Sm2Ti2O5S2 (I4/mmm): theory against experiment

### Lattice constant a
| source | value | notes |
|---|---|---|
| rVV10 | 3.85 Å | calculated |
| vdW-DF-cx | 3.809 Å | calculated |
| PBEsol | 3.8 Å | calculated |
| AM05 | 3.803 Å | calculated |
| HSE06+D3 | 3.775 Å | calculated |
| HSE06 | 3.803 Å | calculated |
| revPBE+D3 | 3.808 Å | calculated |
| PBE | 3.837 Å | calculated |
| r²SCAN | 3.816 Å | calculated |
| rev-vdW-DF2 | 3.818 Å | calculated |
| revTPSS | 3.833 Å | calculated |
| LDA | 3.769 Å | calculated |
| PBE0 | 3.802 Å | calculated |
| vdW-DF2 | 3.885 Å | calculated |
| experiment | 3.819 Å | diffraction |

### Volume
| source | value | notes |
|---|---|---|
| LDA | 14.62 Å³/atom | calculated |
| BLYP | 16.14 Å³/atom | calculated |
| optB86b-vdW | 15.26 Å³/atom | calculated |
| AM05 | 15.03 Å³/atom | calculated |
| r²SCAN | 15.31 Å³/atom | calculated |
| HSE06+D3 | 14.75 Å³/atom | calculated |
| revPBE | 15.83 Å³/atom | calculated |
| PBE | 15.54 Å³/atom | calculated |
| LAK | 15.73 Å³/atom | calculated |
| PBE0 | 15.17 Å³/atom | calculated |
| r2SCAN+rVV10 | 15.19 Å³/atom | calculated |
| HSE06 | 15.16 Å³/atom | calculated |
| r2SCAN+D4 | 15.2 Å³/atom | calculated |
| PBEsol | 14.93 Å³/atom | calculated |
| experiment | 15.22 Å³/atom | diffraction |

### Lattice constant c
| source | value | notes |
|---|---|---|
| PBE | 23.22 Å | calculated |
| r2SCAN+D4 | 23.07 Å | calculated |
| r2SCANh | 23.1 Å | calculated |
| rVV10 | 23.41 Å | calculated |
| r2SCAN+rVV10 | 23.04 Å | calculated |
| PBE0 | 23.07 Å | calculated |
| BLYP | 23.75 Å | calculated |
| LDA | 22.64 Å | calculated |
| RPBE | 23.51 Å | calculated |
| rev-vdW-DF2 | 23.07 Å | calculated |
| HSE06 | 23.07 Å | calculated |
| PBEsol | 22.84 Å | calculated |
| revPBE | 23.43 Å | calculated |
| r²SCAN | 23.13 Å | calculated |
| experiment | 22.964 Å | diffraction |

### Band gap
| source | value | notes |
|---|---|---|
| r2SCAN+U, with Sm³⁺ and U = 5 eV, on the r2SCAN structure | 0.99 eV | calculated |
| PBEsol | 0.00 eV | calculated |
| r²SCAN | 0.00 eV | calculated |
| experiment | 2.1 eV | - |